Calculated properties

SCAN run on VMoC2 (vanadium molybdenum carbide) (R-3m) (remark: doubtful: it includes the strain energy of another functional's geometry) finished: formation energy per atom = -0.2 eV per atom
DFT-r2SCAN run on Ag2AlGaSe4 (Ama2) (remark: doubtful: it includes the strain energy of another functional's geometry) finished: formation energy per atom = -0.5 eV per atom
DFT-r2SCAN run on alpha-tungsten diphosphide finished: formation energy per atom = -0.4 eV per atom
PET-OMat-S (machine-learned potential) run on cubic Laves phase lanthanum dialuminide (Fd-3m) finished: formation energy per atom = -0.5 eV per atom; vs observed: formation enthalpy -36 kcal/mol (298 K)
DFT (LDA) run on Pt2GeSi (P2_1/c) (remark: doubtful: it includes the strain energy of another functional's geometry) finished: formation energy per atom = -0.6 eV per atom
revPBE run on intermetallic VNi5Co4 (P4/mmm) (remark: doubtful: it includes the strain energy of another functional's geometry) finished: formation energy per atom = 0.1 eV per atom
PET-OMAD-S (machine-learned potential) run on InGaAl2N4 (indium gallium aluminum nitride) (Pmm2) finished: formation energy per atom = -0.7 eV per atom
DFT (LDA) run on PbSiGe2 (Pmm2) finished: formation energy per atom = 0.2 eV per atom
PW91 run on Sn2Ge3Si3 (Cm) finished: formation energy per atom = 0.1 eV per atom
SCAN run on CdZnS2 (cadmium zinc sulfide) (P-4m2) (remark: doubtful: it includes the strain energy of another functional's geometry) finished: formation energy per atom = -0.8 eV per atom
DFT-r2SCAN run on Zn3AlPAs2 (P-6m2) finished: formation energy per atom = -0.1 eV per atom
DFT-PBE run on Li2TaVO6 (lithium tantalum vanadium oxide) (P4/m) finished: formation energy per atom = -2.4 eV per atom
DFT-PBE run on Li2TaNbS6 (lithium tantalum niobium sulfide) (R-3) (remark: doubtful: it includes the strain energy of another functional's geometry) finished: formation energy per atom = -0.9 eV per atom
MS2 run on ZrMoN2 (zirconium molybdenum nitride) (P3m1) (remark: doubtful: it includes the strain energy of another functional's geometry) finished: formation energy per atom = -0.9 eV per atom
PBE+D4 run on InGa3Se2S2 (P3m1) (remark: doubtful: it includes the strain energy of another functional's geometry) finished: formation energy per atom = -0.6 eV per atom
DFT-PBEsol run on LuZnFeO4 (lutetium zinc iron oxide) (R3m) finished: formation energy per atom = -2.1 eV per atom
DFT-PBEsol run on intermetallic YAu2 (I4/mmm) finished: formation energy per atom = -0.9 eV per atom; vs observed: formation enthalpy -253.8 kJ/mol (high-temperature direct synthesis calorimetry)
DFT-PBEsol run on TiMoSe2 (titanium molybdenum selenide) (P-3m1) (remark: doubtful: it includes the strain energy of another functional's geometry) finished: formation energy per atom = -0.6 eV per atom
PBE+D3 run on InGaAs2 (indium gallium arsenide) (Cm) finished: formation energy per atom = -0.3 eV per atom
PBE+U run on TlCdVO4 (Cmcm) finished: formation energy per atom = -1.8 eV per atom
MACE-MPA-0 (machine-learned potential) run on TlInTe5 (thallium indium telluride) (C2) finished: formation energy per atom = -0.2 eV per atom
PBE+U run on SrCr2Ge2O8 (P-3) finished: formation energy per atom = -2.3 eV per atom
PET-OMat-S (machine-learned potential) run on BiVP2Br2 (P-6m2) (remark: doubtful: it includes the strain energy of another functional's geometry) finished: formation energy per atom = -0.3 eV per atom
revPBE+D3(BJ) run on carborundum (P-6m2) (remark: doubtful: it includes the strain energy of another functional's geometry) finished: formation energy per atom = 0.9 eV per atom; vs observed: SiC (phase not stated): formation enthalpy -65.3 kJ/mol (298 K, marked uncertain)
DFT (LDA) run on Cu2Sb2Se5 (P-3m1) (remark: doubtful: it includes the strain energy of another functional's geometry) finished: formation energy per atom = -0.1 eV per atom
MACE-MPA-0 (machine-learned potential) run on Hf2SnSiO8 (I-4m2) finished: formation energy per atom = -2.9 eV per atom
PET-OMat-S (machine-learned potential) run on Au3Cl2Br (Immm) finished: formation energy per atom = 0.0 eV per atom
DFT-PBEsol run on Sc2InN3 (scandium indium nitride) (P4/mmm) finished: formation energy per atom = -1.3 eV per atom
revPBE run on intermetallic Ca3Y3Sn2 (Pmmm) (remark: doubtful: it includes the strain energy of another functional's geometry) finished: formation energy per atom = -0.3 eV per atom
RPBE+D3 run on Zn2Si2Se3Te3 (Cm) (remark: doubtful: it includes the strain energy of another functional's geometry) finished: formation energy per atom = -0.2 eV per atom
DFT (LDA) run on Sr3SnI8 (P3m1) (remark: doubtful: it includes the strain energy of another functional's geometry) finished: formation energy per atom = -1.7 eV per atom
PBE+U run on Sr4VMn2O10 (strontium vanadium manganese oxide) (I4/mmm) finished: formation energy per atom = -2.7 eV per atom